{"formula": "tetragonal SrAgIrGe2", "sg": "I-4m2, tetragonal", "xc": "r2SCAN", "computed energy gap [eV]": 0.0}
{"formula": "tetragonal Hf2VIn", "sg": "P4/mmm, tetragonal", "xc": "optB86b-vdW", "computed energy gap [eV]": 0.0}
{"formula": "trigonal SrCd2N2", "sg": "P-3m1, trigonal", "case": "in the unit cell of SrCa2N2", "xc": "TPSSh", "remark": "doubtful: the k-mesh, or the interpolation on it, may be too coarse", "computed energy gap [eV]": 0.2}
{"formula": "hexagonal niobium(II) sulfide", "sg": "P-6m2, hexagonal", "expt.": "volume 15.55 Å³/atom (diffraction)", "xc": "LDA", "cell volume per atom [Å3/atom]": 15}